First-principles data

GaMo4Te4Se4 (F-43m) by DFT (PBEsol) -> a-axis length 10.59 Å, D_calc 7.153 g cm⁻³, average nearest-neighbor distance ⟨dNN⟩ 2.502 Å; vs experiment: a = 10.62 Å (diffraction)
ZrHfS2Te2, two-dimensional (2D) nanosheet, uniaxial ΔL/L0 = +1.5% along the in-plane direction orthogonal to a shortest lattice vector by r2SCAN meta-GGA -> a-axis length 3.801 Å, unit-cell parameter b 6.698 Å, average nearest-neighbor distance ⟨dNN⟩ 2.663 Å, thickness excluding van der Waals radii 3.737 Å, minimum first-shell distance around S 2.544 Å, longest S bond length in the first coordination shell 2.587 Å
InPt4Ce (F-43m) by r2SCAN meta-GGA -> a-axis length 7.622 Å, D_calc 15.53 g cm⁻³, average nearest-neighbor distance ⟨dNN⟩ 2.841 Å, minimum first-shell distance around Ce 3.161 Å, longest Ce bond length in the first coordination shell 3.300 Å
InSn4AuSb4 (P2), at 6 GPa by DFT (PBEsol) -> a-axis length 6.448 Å, unit-cell parameter b 6.329 Å, lattice parameter c 6.446 Å, D_calc 8.687 g cm⁻³, average nearest-neighbor distance ⟨dNN⟩ 2.860 Å, minimum first-shell distance around Au 2.828 Å
tetragonal perovskite strontium hafnium oxide by HSE06 hybrid DFT -> a-axis length 5.731 Å, lattice parameter c 8.254 Å, D_calc 7.697 g cm⁻³, average nearest-neighbor distance ⟨dNN⟩ 2.176 Å, minimum first-shell distance around Hf 2.064 Å, longest Hf bond length in the first coordination shell 2.068 Å; vs experiment: SrHfO3 (perovskite): density 7.74 g/cm³ (from unit-cell volume)
Sn2HfF8 (C2/m), -1.5% biaxial strain in the (001) plane by rev-vdW-DF2 -> a-axis length 10.07 Å, unit-cell parameter b 7.508 Å, lattice parameter c 5.156 Å, D_calc 5.069 g cm⁻³, average nearest-neighbor distance ⟨dNN⟩ 2.063 Å, minimum first-shell distance around Hf 1.997 Å
CuRhCa3 (P2_1/m), +0.8% isotropic strain within the (100) plane by r2SCAN meta-GGA -> a-axis length 7.717 Å, unit-cell parameter b 4.291 Å, lattice parameter c 8.212 Å, D_calc 3.827 g cm⁻³, average nearest-neighbor distance ⟨dNN⟩ 2.832 Å, minimum first-shell distance around Cu 2.343 Å
PdCoPt6Fe8 (P-1) by r2SCAN meta-GGA -> a-axis length 4.505 Å, unit-cell parameter b 7.125 Å, lattice parameter c 7.148 Å, D_calc 13.56 g cm⁻³, average nearest-neighbor distance ⟨dNN⟩ 2.521 Å, minimum first-shell distance around Pt 2.524 Å
carbon bisulfide (Pbcn), at 1.5 GPa by HSE06+D3 -> a-axis length 5.679 Å, unit-cell parameter b 7.385 Å, lattice parameter c 6.908 Å, D_calc 1.745 g cm⁻³, average nearest-neighbor distance ⟨dNN⟩ 1.539 Å, minimum first-shell distance around C 1.539 Å; vs experiment: CS2 (phase not stated) at ambient pressure: density 1.5539 g/cm³ (157.5 K)
In8PdCe2 (P4/mmm), at 4 GPa by DFT (PBEsol) -> a-axis length 4.575 Å, lattice parameter c 11.83 Å, D_calc 8.749 g cm⁻³, average nearest-neighbor distance ⟨dNN⟩ 2.972 Å, minimum first-shell distance around Ce 3.157 Å, longest Ce bond length in the first coordination shell 3.664 Å; vs experiment: In8PdCe2 (tetragonal Ho2CoGa8-type, P4/mmm) at ambient pressure: a = 4.695, c = 12.2 Å (X-ray powder diffraction)
A7 elemental phosphorus, -1% isotropic strain within the (0001) plane by r²SCAN+D3(BJ) -> a-axis length 3.405 Å, lattice parameter c 9.102 Å, D_calc 3.376 g cm⁻³, average nearest-neighbor distance ⟨dNN⟩ 2.276 Å, minimum first-shell distance around P 2.276 Å, longest P bond length in the first coordination shell 2.276 Å; vs experiment: unstrained P (P4 molecular solid): density 1.82 g/cm³ (298 K)
21R-SiC (R3m), -2% uniaxial strain along [1-100] by DFT (PBEsol) -> a-axis length 3.039 Å, lattice parameter c 52.98 Å, D_calc 3.261 g cm⁻³, average nearest-neighbor distance ⟨dNN⟩ 1.867 Å, minimum first-shell distance around Si 1.867 Å, longest Si bond length in the first coordination shell 1.892 Å; vs experiment: unstrained SiC (21R, R3m): a = 3.08, c = 52.89 Å; unstrained SiC (alpha, wurtzite, P63mc): density 3.21 g/cm³ (300 K)
NaLiCa2Cl6 (R3) by HSE06 hybrid DFT -> a-axis length 6.845 Å, lattice parameter c 18.63 Å, D_calc 2.127 g cm⁻³, average nearest-neighbor distance ⟨dNN⟩ 2.666 Å
C8H10N2 (P21/c), at 8 GPa by r²SCAN+D3(BJ) -> a-axis length 5.962 Å, unit-cell parameter b 6.075 Å, lattice parameter c 8.004 Å, D_calc 1.676 g cm⁻³, average nearest-neighbor distance ⟨dNN⟩ 1.099 Å, minimum first-shell distance around C 1.084 Å
Al3BN2P2 (P3m1) by r2SCAN meta-GGA -> a-axis length 3.296 Å, lattice parameter c 11.13 Å, D_calc 2.881 g cm⁻³, average nearest-neighbor distance ⟨dNN⟩ 1.897 Å
MoNbSe4 (P-3m1), +0.75% strain applied along the [11-20] axis by r²SCAN+D3(BJ) -> a-axis length 3.380 Å, lattice parameter c 25.77 Å, D_calc 6.542 g cm⁻³, average nearest-neighbor distance ⟨dNN⟩ 2.559 Å, minimum first-shell distance around Mo 2.540 Å, longest Mo bond length in the first coordination shell 2.548 Å
6R-tantalum(IV) selenide by rev-vdW-DF2 -> a-axis length 3.460 Å, lattice parameter c 37.72 Å, D_calc 8.634 g cm⁻³, average nearest-neighbor distance ⟨dNN⟩ 2.604 Å; vs experiment: a = 3.456 Å (6R); TaSe2 (2H, P63/mmc): density 8.66 g/cm³
MnCuO2 (P-1), -1% strain applied along the [100] axis by HSE06 hybrid DFT -> a-axis length 2.850 Å, unit-cell parameter b 3.179 Å, lattice parameter c 5.904 Å, D_calc 5.383 g cm⁻³, average nearest-neighbor distance ⟨dNN⟩ 1.861 Å, minimum first-shell distance around Mn 1.911 Å; vs experiment: MnCuO2 (P-1): a = 2.88 Å (2 K, neutron powder diffraction, on the paper's own axes); unstrained MnCuO2 (crednerite, C2/m): density 5.3 g/cm³
MgSbTe2I (C2/m) by r2SCAN meta-GGA -> a-axis length 14.31 Å, unit-cell parameter b 4.263 Å, lattice parameter c 11.00 Å, D_calc 5.226 g cm⁻³, average nearest-neighbor distance ⟨dNN⟩ 2.874 Å, cell angle beta (conventional cell) 90.30 deg
Cu2Al2Rh (P4/m) by DFT (PBEsol) -> a-axis length 6.213 Å, lattice parameter c 3.347 Å, D_calc 7.298 g cm⁻³, average nearest-neighbor distance ⟨dNN⟩ 2.546 Å, minimum first-shell distance around Cu 2.528 Å, longest Cu bond length in the first coordination shell 2.856 Å
LaCoO3 (R-3c) by r2SCAN meta-GGA -> a-axis length 5.428 Å, lattice parameter c 12.96 Å, D_calc 7.405 g cm⁻³, average nearest-neighbor distance ⟨dNN⟩ 2.024 Å, minimum first-shell distance around Co 1.928 Å, longest Co bond length in the first coordination shell 1.928 Å; vs experiment: a = 5.433, c = 13.074 Å (rhombohedral perovskite), density 7280 kg/m³ (298 K, theoretical density from lattice constants)
Bi2O2S (Pnnm) by HSE06 hybrid DFT -> a-axis length 3.903 Å, unit-cell parameter b 11.92 Å, lattice parameter c 3.833 Å, D_calc 8.975 g cm⁻³, average nearest-neighbor distance ⟨dNN⟩ 2.360 Å, minimum first-shell distance around S 2.993 Å; vs experiment: a = 3.874 Å (X-ray diffraction, on the paper's own axes)
copper monoxide (C2/m) by r2SCAN meta-GGA (remark: doubtful) -> a-axis length 5.615 Å, average nearest-neighbor distance ⟨dNN⟩ 1.914 Å
In3Al4As4Bi3 (R3m), at 2 GPa by r2SCAN meta-GGA -> a-axis length 4.289 Å, lattice parameter c 74.05 Å, D_calc 5.824 g cm⁻³, average nearest-neighbor distance ⟨dNN⟩ 2.570 Å, minimum first-shell distance around In 2.621 Å, longest In bond length in the first coordination shell 2.881 Å
Ti3Sr4O10 (I4/mmm) by r2SCAN meta-GGA -> a-axis length 3.911 Å, lattice parameter c 28.20 Å, D_calc 5.037 g cm⁻³, average nearest-neighbor distance ⟨dNN⟩ 2.111 Å, minimum first-shell distance around Sr 2.491 Å, longest Sr bond length in the first coordination shell 2.786 Å; vs experiment: a = 3.9 Å (Ruddlesden-Popper n=3)
Sr2Cs2PAs (P4mm), -2.25% isotropic strain within the (001) plane by HSE06 hybrid DFT -> a-axis length 5.309 Å, lattice parameter c 8.362 Å, D_calc 3.854 g cm⁻³, average nearest-neighbor distance ⟨dNN⟩ 3.250 Å, minimum first-shell distance around Cs 3.600 Å, longest Cs bond length in the first coordination shell 3.628 Å
CoHfGe (Pnma) by r2SCAN meta-GGA -> a-axis length 6.445 Å, unit-cell parameter b 3.888 Å, lattice parameter c 7.125 Å, D_calc 11.53 g cm⁻³, average nearest-neighbor distance ⟨dNN⟩ 2.488 Å, minimum first-shell distance around Co 2.374 Å
dilithium oxide (Pnma) by HSE06 hybrid DFT -> a-axis length 5.046 Å, unit-cell parameter b 3.085 Å, lattice parameter c 5.815 Å, D_calc 2.193 g cm⁻³, average nearest-neighbor distance ⟨dNN⟩ 1.938 Å, minimum first-shell distance around O 1.938 Å; vs experiment: Li2O (Fm-3m): density 2013 kg/m³, or 2.013 g/cm³ (298 K)
FeCo5Ge3 (P63/mcm) by DFT (PBEsol) -> a-axis length 6.898 Å, lattice parameter c 4.966 Å, D_calc 9.225 g cm⁻³, average nearest-neighbor distance ⟨dNN⟩ 2.351 Å
Na5H4F (R-3m), -1% isotropic strain within the (0001) plane by HSE06 hybrid DFT -> a-axis length 3.337 Å, lattice parameter c 41.47 Å, D_calc 1.719 g cm⁻³, average nearest-neighbor distance ⟨dNN⟩ 2.368 Å, minimum first-shell distance around H 2.377 Å, longest H bond length in the first coordination shell 2.379 Å
Zn4PbTe5 (R-3m), at 2 GPa by r2SCAN meta-GGA -> a-axis length 4.095 Å, lattice parameter c 50.88 Å, D_calc 7.462 g cm⁻³, average nearest-neighbor distance ⟨dNN⟩ 2.871 Å, minimum first-shell distance around Pb 3.150 Å, longest Pb bond length in the first coordination shell 3.150 Å
Sn3TiS4Se4 (Pm), +1.5% strain applied along the [010] axis by r²SCAN+rVV10 -> a-axis length 6.425 Å, unit-cell parameter b 3.737 Å, lattice parameter c 12.13 Å, D_calc 4.837 g cm⁻³, average nearest-neighbor distance ⟨dNN⟩ 2.577 Å, minimum first-shell distance around Ti 2.429 Å